Computed values

With PET-OMAD-S (machine-learned potential), we obtain for MgZnC2N4 (R-3m) (1 + 1 superlattice) a B0 of 111 GPa.
Calculations on Ru3AgCu2 (P4/mmm) with HISS+SOC yield a calculated band-gap energy of 0.00 eV.
Calculations on Ag3Zn (I4/mmm) with PBEsol yield a calculated band-gap energy of 0.00 eV.
With MGGAC, we obtain for MnSnF6 (Fm-3m) (remark: not the ground state) a net magnetization of 0.63 μB per atom.
Calculations on Sr2MoWO6 (P-1) with MACE-MPA-0 (machine-learned potential) yield an atomic volume of 13.6 Å³ per atom.
With rev-vdW-DF2, we obtain for Hf4Si2AsPTe4 (I-42m) (remark: doubtful: it includes the strain energy of another functional's geometry) a ΔH_mix relative to Hf2SiAsTe2 (P-4m2) and Hf2SiPTe2 (P-4m2) of 1.393 meV/atom.
Calculations on Cu2HgSnSe3Te (Cm) (-1.5% biaxial strain in the (010) plane) with HSE06 yield a strain-induced change in total energy of 3.586 meV/atom and an average in-plane stress (tensile positive) of -1.465 GPa.
Calculations on Na2CaHfTe4 (P2/m) (-1.6% biaxial strain in the (001) plane) with revTPSS yield a calculated band-gap energy of 0.17 eV.
With PBEsol, we obtain for InSnI3 (C2/m) an atomic volume of 39.0 Å³ per atom.
With LDA, we obtain for SnIn4Te7 (P-3m1) (remark: doubtful: it includes the strain energy of another functional's geometry) an E_form of -0.24 eV per atom.
With MACE-MPA-0+D3(BJ) (machine-learned potential), we obtain for Ga3Al3TeSe2S3 (P31m) an E_form of -0.69 eV per atom.
With HISS, we obtain for ZrCoNiSi2 (I-4m2) a net magnetization of 0.33 μB per atom.
With PBEsol+DMFT, we obtain for 1T-VSe2 (P-3m1) (-1% uniaxial strain along [0001]) a calculated band-gap energy of 0.00 eV.
Calculations on Ta2Se3 (P2_1/m) (-1.2% biaxial strain in the (100) plane) with r²SCAN yield a lowest zone-center optical phonon frequency (negative if imaginary) of 73.58 cm⁻¹.
Calculations on V2Ga (I4/mmm) with r²SCAN yield an E_form of -0.25 eV per atom.
Calculations on TiTaMoRu (P4mm) with r²SCAN yield a density of states within about 0.2 eV of the Fermi energy of 0.693 states/eV per atom, a mean Fermi velocity ⟨vF⟩ of 4.205 10⁵ m/s, an isotropically averaged Drude plasma energy of 5.730 eV, an in-plane Drude plasma frequency of 5.967 eV, a ħω_p,c of 5.224 eV and an orientationally averaged ρλ figure of merit of 8.539 10⁻¹⁶ Ω m².
Calculations on rhombohedral BiFeO3 (R3c) (-1% uniaxial strain along [0001]) with TM yield an atomic volume of 12.2 Å³ per atom. Measurements on unstrained BiFeO3 (R3c) find a volume of 12.36 Å³/atom (296 K, diffraction).
Calculations on MgZn2O3 (I4/mmm) (+1.6% biaxial strain in the (001) plane, other dimensions held) with PET-MAD-S 1.6 (machine-learned potential) yield a strain-induced change in total energy of 5.734 meV/atom and an average in-plane stress (tensile positive) of 5.705 GPa.
With PET-OMat-S (machine-learned potential), we obtain for Rb2PtSe2 (Immm) (+3.6% biaxial strain in the (100) plane) a lowest zone-center optical phonon frequency (negative if imaginary) of 35.80 cm⁻¹.
With rVV10, we obtain for SnSe2 (R-3m) (at 1.5 GPa) (remark: without LO-TO splitting) a highest optical phonon frequency at Γ of 225 cm⁻¹.
With HSE06, we obtain for NbGe2 (Fddd) a lowest zone-center optical phonon frequency (negative if imaginary) of 107.3 cm⁻¹.
Calculations on Na2BaSrBi2 (P-4m2) with HSE06 yield a calculated minimum vertical band gap of 1.368 eV and a hole eff. mass (directional harmonic avg.) of 0.982 m₀.
Calculations on TiW6 (R-3m) with HSE12s yield a calculated band-gap energy of 0.00 eV.
Calculations on MgHg4S5 (R3m) with r²SCAN (remark: without LO-TO splitting) yield a highest optical phonon frequency at Γ of 356 cm⁻¹.
With r²SCAN, we obtain for Sc6AgAuIn4 (I4/mmm) an E_form of -0.56 eV per atom.
Calculations on β-Ge3N4 (at 15 GPa) with r2SCAN+D3(BJ)-ATM yield an atomic volume of 11.5 Å³ per atom.
With r²SCAN, we obtain for Sr2ZnIn3 (Cm) a density of states within about 0.2 eV of the Fermi energy of 0.322 states/eV per atom, an isotropically averaged Drude plasma energy of 3.303 eV and an orientationally averaged ρλ figure of merit of 28.46 10⁻¹⁶ Ω m².
Calculations on TaCo2P2 (P-3m1) with vdW-DF3-opt2 yield a density of states within about 0.2 eV of the Fermi energy of 0.539 states/eV per atom.
Calculations on Mg2MoPt3 (P4/mmm) with r²SCAN yield an E_form of -0.67 eV per atom.
Calculations on Mg3BN3 (P4/mmm) (-1.5% biaxial strain in the (001) plane) with PET-OMat-S (machine-learned potential) yield an atomic volume of 10.7 Å³ per atom. Experimentally, unstrained Mg3BN3 (P63/mmc) has a volume of 12.46 Å³/atom (diffraction).
Calculations on MgPbTi2O6 (Pmm2) with PBEsol (remark: without LO-TO splitting) yield a highest optical phonon frequency at Γ of 772 cm⁻¹.
Calculations on Ba3Ti2O7 (Fmm2) (at 2.5 GPa) with PBEsol yield a volume change of -2.114 %.